Calculated properties

B33 TiNi (Cmcm) by PET-MAD-S 1.6 (machine-learned potential) → volume 13.6 Å^3/atom; vs experiment: TiNi (P21/m): volume 13.70 Å³/atom (diffraction)
trigonal Ba1 Mg2 P2 (P-3m1), +1.5% biaxial strain in the (0001) plane by HSE06@PBE → calculated lowest direct bandgap 2.588 eV